formula, symmetry, functional, result, measured
AgK2As, Cmcm, r2SCAN+rVV10, K/μ 1.93; v_l 3.37 km s⁻¹; shear sound velocity 1.87 km s⁻¹; average elastic wave velocity v_m 2.08 km s⁻¹; Debye characteristic temperature 201 K; minimum lattice thermal conductivity κ_min 0.42 W/(m·K), -
Mn3Cu3O8, R-3m, HSE, largest absolute integrated magnetization in any Mn atomic sphere 2.98 μ_B; largest absolute integrated magnetization in any Cu atomic sphere 0.75 μ_B; largest absolute integrated magnetization in any O atomic sphere 0.15 μ_B, -
Sr3RhCmO6, R-3c, r²SCAN, net magnetic moment 0.00 μB per formula unit, -
AlGa8Y2, P4/mmm, r²SCAN, compression modulus 70 GPa, -
IrCo2Pa, P4/mmm, r²SCAN, m(Pa) -0.43 μ_B; m(Co) 1.11 μ_B; m(Ir) 0.14 μ_B, -
Ca2Sb, P4/nmm, r2SCAN+rVV10, cell volume per atom 31 A^3/atom, Ca2Sb (I4mm): volume = 30.04 Å³/atom (diffraction)
BiGa, Fm-3m, r2SCAN+rVV10, intensity reflection coefficient at 450 nm 89 %; intensity reflection coefficient at 550 nm 89 %; intensity reflection coefficient at 633 nm 89 %; intensity reflection coefficient at 650 nm 89 %, -
ordered Sr0.5Ca0.5As, P-62m, r2SCAN+rVV10, K/μ 1.62; v_l 4.65 km s⁻¹; shear sound velocity 2.70 km s⁻¹; average elastic wave velocity v_m 3.00 km s⁻¹; Debye characteristic temperature 293 K; minimum lattice thermal conductivity κ_min 0.60 W/(m·K), -
CeLaO2Br2, P4mm, HSE, calculated band gap 3.5 eV, -
VPd2Au, Cmcm, r²SCAN, nearest-neighbour bond length d(V–Pd) 2.73 Å; nearest-neighbour bond length d(Pd–Au) 2.74 Å, -
Au4Na4Rb3, Immm, r²SCAN, D(E_F) 0.35 per eV per atom, -
HF, Cmcm, r2SCAN+rVV10, single-crystal elastic constant C44 8.9 GPa; single-crystal elastic constant C55 4.4 GPa; single-crystal elastic constant C66 6.7 GPa, -